CoRhAl (P3m1), (11-20) surface, 4.0 Å film by revPBE => vacuum work function 4.10 eV
vanadium aluminium carbide MAX phase, neutral antisite aluminum on the vanadium sublattice (Al_V), 32 atoms per supercell by r2SCAN => N(E) within ~0.4 eV of EF 0.498 states/eV per atom
cubic perovskite strontium titanium trioxide, tin substituting for titanium (Sn_Ti), 1 of 8 replaced by LDA => ΔE_sub 5.17 eV
Ge₃Pt₄Si (#6) by PET-OMat-S (machine-learned potential) => formation energy -0.51 eV atom⁻¹
GeSiTi (#22) by PBE => average volume per atom 15.1 Å3/atom
manganous sulfide (MnS) (#225), (110) facet, 10.1 Å slab by PBEsol => vacuum work function 4.05 eV
GeC (C2), Al substituting for Ge (site 1 of 3), 1 in 15 by PBE => unit-cell parameter a 4.200 Å, unit-cell parameter b 20.45 Å, unit cell dimension c 2.720 Å, average distance from the impurity site to the 2 nearest atoms 1.978 Å, relative variation of the volume per atom -1.510 %
Ge₅SSe₂Te₂ (#8), (010) facet, 4.0 Å slab by revTPSS => valence band maximum below the vacuum level 4.94 eV
Cu₃Mg (#166), (112̄0) facet, 6.8 Å slab by PBEsol => calculated band-gap energy 0.00 eV
C54 TiSi2 (Fddd), (001) surface, 10.7 Å film by MACE-MPA-0 (machine-learned potential) => surface energy σ 1.76 J/m2
Mo₄S₃Te₅ (#6), arsenic substituting for sulfur (As_S) (site 1 of 3), 1 of 6 replaced by LDA (remark: doubtful: it includes the strain energy of another functional's geometry) => ΔE_sub 1.87 eV
GaInP₂ (#166) by r2SCAN => calculated band-gap energy 0.00 eV; vs measured: GaInP2 (alloy, F-43m): band gap = 1.9 eV (295 K)
pyrite iridium disulphide, (001) facet, 8.5 Å slab by PBE => vacuum work function 5.00 eV
BiSbTe3 (R3m) by HSE06 => calculated minimum direct energy gap 0.324 eV
InScN2 (Cm), C substituting for N (site 2 of 6), 1 in 18 by MACE-MPA-0 (machine-learned potential) => ΔE_sub 2.18 eV
GeN₂OSi (#8), -2.25% biaxial strain in the (100) plane, indexed on the ordered cell by LDA => calculated largest gap near EF 3.924 eV, calculated energy separation between the highest filled and lowest empty states 3.924 eV
Co₂Si₂VW (#26), (010) facet, 6.8 Å slab by PET-OMat-S (machine-learned potential) => surface energy σ 2.76 J/m2
AlAsPTl (#160), titanium substituting for thallium (Ti_Tl) (next to 1 As and 3 P), 1 of 8 replaced by PBE => unit-cell parameter a 4.150 Å, unit cell dimension c 41.07 Å, average distance from the impurity site to the 4 nearest atoms 2.454 Å, relative variation of the volume per atom -1.448 %
BiCo₃InS₂ (#166), tin substituting for bismuth (Sn_Bi), 1 of 4 replaced by PET-OMat-S (machine-learned potential) => ΔE_sub -0.73 eV
FePdNi (Imm2), (010) surface, 7.0 Å film by PBEsol => surface energy σ 2.44 J/m2
zinc-blende HgSe (F-43m), (110) surface, 4.4 Å film by PBE+D3(BJ) => valence band maximum below the vacuum level 5.40 eV; vs measured: HgSe (F-43m): ionisation energy = 5.8 eV (photoelectric threshold)
La₂LuO₉Y₃ (#8), neutral antisite lutetium on the yttrium sublattice (Lu_Y) (site 3 of 3), 30 atoms per supercell by PBE => average outward relaxation of the first-neighbor shell around the defect -0.025 Å, largest displacement of a host atom 0.054 Å
rock-salt CsBr (Fm-3m), (001) surface, 7.2 Å film by r2SCAN => valence band maximum below the vacuum level 5.91 eV; vs measured: CsBr (Pm-3m): ionisation energy = 7.29 eV (photoelectric threshold)
AlGaIn₂N₄ (#156) by PBE => calculated largest gap near EF 0.263 eV, calculated energy separation between the highest filled and lowest empty states 0.263 eV